* MnO3Cl (Cmc21), at 4 GPa: MACE-MPA-0+D3(BJ) (machine-learned potential) cell volume per atom 16.2 Å^3/atom
* V₄Pd (No. 69): r2SCAN cell volume per atom 13.6 Å^3/atom
* Zr₃Ta₅N₆ (No. 12): PBEsol cell volume per atom 12.3 Å^3/atom
* rutile IrO₂: r2SCAN cell volume per atom 10.8 Å^3/atom; vs expt.: volume = 10.68 Å³/atom (diffraction)
* GeClF₃ (No. 36), at 3 GPa: r²SCAN+D3(BJ) cell volume per atom 15.5 Å^3/atom
* Ta₆S (No. 2): HSE06 cell volume per atom 17.5 Å^3/atom; vs expt.: volume = 17.26 Å³/atom (diffraction)
* PbMoF6 (P312): CHGNet 0.3.0 (machine-learned potential) cell volume per atom 17.9 Å^3/atom
* LaAlSe2 (Cm), at 3 GPa: AM05 cell volume per atom 23.0 Å^3/atom
* Zr₃TiSe₈ (No. 215): PBEsol cell volume per atom 22.7 Å^3/atom
* GaNbF₈ (No. 65): r²SCAN+D3(BJ) (remark: doubtful: two programs disagree under rev-vdW-DF2) cell volume per atom 12.2 Å^3/atom
* In2O (P-3m1): r2SCAN cell volume per atom 20.5 Å^3/atom
* Co₃AgPd₂Sb₆ (No. 148): r2SCAN cell volume per atom 18.9 Å^3/atom
* Nb₂S₂SeTe (No. 6): rVV10 cell volume per atom 22.9 Å^3/atom
* Ge₂Sn₃C₃ (No. 6), uniaxially strained by +0.75% along [100]: r2SCAN cell volume per atom 18.0 Å^3/atom
* C₆H₄F₈N₂O₆ (No. 2), uniaxially strained by -1.5% along [100]: r²SCAN+rVV10 cell volume per atom 10.0 Å^3/atom; vs expt.: unstrained C6H4F8N2O6 (P-1): volume = 11.69 Å³/atom (293 K, diffraction)
* Sn₂Cr₃Te₈ (No. 12): PBEsol cell volume per atom 27.8 Å^3/atom
* Pt2Pd2Ni5 (C2/m): PBEsol cell volume per atom 12.5 Å^3/atom
* C₂Cl₆Zn (No. 14), at 2 GPa: HSE06+D3 cell volume per atom 22.3 Å^3/atom
* NiRh₃Co₄ (No. 99), uniaxially strained by -2.25% along [110]: MACE-MPA-0 (machine-learned potential) cell volume per atom 12.3 Å^3/atom
* Zr₄FeNiSb₂ (No. 6): rVV10 cell volume per atom 20.4 Å^3/atom
* face-centered cubic Ni: r2SCAN cell volume per atom 10.5 Å^3/atom; vs expt.: volume = 10.94 Å³/atom (293 K, diffraction)
* Ga₅NPAs₃ (No. 1), Cm chemical order, 37% hetero-pairs: PBEsol (remark: doubtful: it relaxed to a cell whose proportions differ from the given one's by over 8%) cell volume per atom 19.5 Å^3/atom
* HfCr2In (P4/mmm): OFR2 (remark: not the ground state) cell volume per atom 16.7 Å^3/atom
* NdNiO2 (P4/mmm): PBEsol cell volume per atom 11.9 Å^3/atom; vs expt.: volume = 12.61 Å³/atom (diffraction)
* Fe₂Ir (No. 63): PBEsol (remark: not the ground state) cell volume per atom 11.3 Å^3/atom
* Ta₂Co₉Ni (No. 123): SevenNet-0 (machine-learned potential) cell volume per atom 11.7 Å^3/atom
* Ru₄Si₃Ge (No. 146): MACE-MPA-0 (machine-learned potential) cell volume per atom 13.6 Å^3/atom
* Nb₃MoRu₂ (No. 123): LDA cell volume per atom 15.4 Å^3/atom
* Au3Ge (Imm2): PBEsol cell volume per atom 17.6 Å^3/atom
* BaScRhO₆ (No. 163), -1% biaxial strain parallel to (0001): PET-OMat-S (machine-learned potential) cell volume per atom 15.8 Å^3/atom
* Mo₂NiAs (No. 11): MACE-MPA-0 (machine-learned potential) cell volume per atom 13.9 Å^3/atom
* LaSb2 (P4/nmm): MACE-MPA-0 (machine-learned potential) cell volume per atom 31.0 Å^3/atom